DFT (LDA) gives AlB2-type HfB2 (P6/mmm) (+0.8% biaxial strain in the (0001) plane) a mean atomic volume of 10 Å³ per atom. When unstrained HfB2 (P6/mmm) is measured, the volume is 9.90 Å³/atom (diffraction).

SevenNet-0 (machine-learned potential) gives Mg5Cd3S8 (P-4) (+1% uniaxial strain along [100]) a mean atomic volume of 24 Å³ per atom.

SevenNet-l3i5 (machine-learned potential) predicts that vanadium pentoxide (No. 139) (at p = 5 GPa) has a mean atomic volume of 16 Å³ per atom. Experiment gives V2O5 (Pmmn) at ambient pressure a volume of 12.65 Å³/atom (diffraction).

PBE+D3(BJ) predicts that alpha-SnO (P4/nmm) has a mean atomic volume of 17 Å³ per atom. When SnO (P4/nmm) is measured, the volume is 17.46 Å³/atom (diffraction).

DFT-r2SCAN gives TiSi3O8 (No. 115) (P-4m2 atomic arrangement) a mean atomic volume of 19 Å³ per atom.

PET-OMat-S (machine-learned potential) gives Y2VPO8 (No. 119) (biaxial ε_∥ = -3%, (001) plane) a mean atomic volume of 12 Å³ per atom.

DFT-PBE predicts that GaAlN2 (No. 156) (biaxial ε_∥ = -0.5%, (0001) plane) has a mean atomic volume of 11 Å³ per atom.

DFT-PBE gives tungsten mononitride (No. 186) a mean atomic volume of 12 Å³ per atom. Experimentally, WN (P-6m2) has a volume of 10.23 Å³/atom (diffraction).

PBE+U predicts that Mg4InFeO7 (No. 194) has a mean atomic volume of 12 Å³ per atom.

MACE-MPA-0 (machine-learned potential) predicts that La4Y2O9 (No. 146) (biaxial ε_∥ = -0.5%, (0001) plane) has a mean atomic volume of 16 Å³ per atom.

DFT-PBE predicts that Sn2Si4C5Ge (No. 6) (-0.5% uniaxial deformation along [100]) has a mean atomic volume of 14 Å³ per atom.

DFT-PBEsol gives ZrTa2TiSi4 (Pmmm) (at 6 GPa) a mean atomic volume of 15 Å³ per atom.

DFT-PBEsol predicts that LaScTa2O8 (Cm) (+2% biaxial strain in the (001) plane) has a mean atomic volume of 14 Å³ per atom.

SevenNet-l3i5 (machine-learned potential) predicts that Nb3V3As2 (No. 155) (+0.8% uniaxial deformation along [11-20]) has a mean atomic volume of 15 Å³ per atom.

DFT-PBE predicts that NaY2Zn8In (No. 25) (+1.6% uniaxial deformation along [001]) has a mean atomic volume of 20 Å³ per atom.

PET-MAD-S 1.6 (machine-learned potential) gives Pt2Pd2GeSi3 (No. 6) (biaxial ε_∥ = -2.4%, (001) plane) a mean atomic volume of 15 Å³ per atom.

DFT-PBEsol predicts that AuNi2Sn (No. 187) has a mean atomic volume of 16 Å³ per atom.

SevenNet-l3i5 (machine-learned potential) gives GeOSe (No. 198) a mean atomic volume of 15 Å³ per atom.

MACE-MPA-0 (machine-learned potential) predicts that LiCaCu4 (No. 65) (biaxial ε_∥ = +1%, (100) plane) has a mean atomic volume of 16 Å³ per atom.

SevenNet-l3i5+D3(BJ) (machine-learned potential) predicts that ZrSn2Si3O12 (No. 1) has a mean atomic volume of 15 Å³ per atom.

PET-OMat-S (machine-learned potential) predicts that LiMnVF6 (No. 102) has a mean atomic volume of 12 Å³ per atom. Experiment gives it a volume of 11.72 Å³/atom (293 K, diffraction).

CHGNet 0.3.0 (machine-learned potential) predicts that CoNi2Si6 (I4/mmm) (at 3 GPa) has a mean atomic volume of 13 Å³ per atom.

DFT-PBE gives γ-MoC (P-6m2) a mean atomic volume of 10 Å³ per atom.

GFN1-xTB (tight binding) gives B20 cobalt monosilicide (No. 198) (biaxial ε_∥ = -0.5%, (001) plane) a mean atomic volume of 11 Å³ per atom.

DFT-PBE predicts that rock-salt tin arsenide (No. 225) has a mean atomic volume of 24 Å³ per atom.

MACE-MPA-0 (machine-learned potential) predicts that rock-salt indium nitride (biaxial ε_∥ = -0.75%, (001) plane) has a mean atomic volume of 13 Å³ per atom. When unstrained InN (P63mc) is measured, the volume is 15.39 Å³/atom (diffraction).

DFT-PBEsol predicts that nickel (+0.8% uniaxial deformation along [001]) has a mean atomic volume of 10 Å³ per atom. In experiments on unstrained Ni (Fm-3m), the volume is 10.94 Å³/atom (diffraction).

DFT-PBEsol gives AgIn (P-6m2) a mean atomic volume of 20 Å³ per atom.

DFT-PBEsol predicts that Sn3Si2 (No. 8) (biaxial ε_∥ = -2%, (001) plane) has a mean atomic volume of 28 Å³ per atom.

PET-OMat-S (machine-learned potential) gives BaPbMn2O6 (No. 187) a mean atomic volume of 14 Å³ per atom.

rVV10 gives In4Sb2STe8 (No. 12) a mean atomic volume of 32 Å³ per atom.

SevenNet-l3i5 (machine-learned potential) gives TaNbCN (No. 6) (biaxial ε_∥ = +2%, (001) plane) a mean atomic volume of 12 Å³ per atom.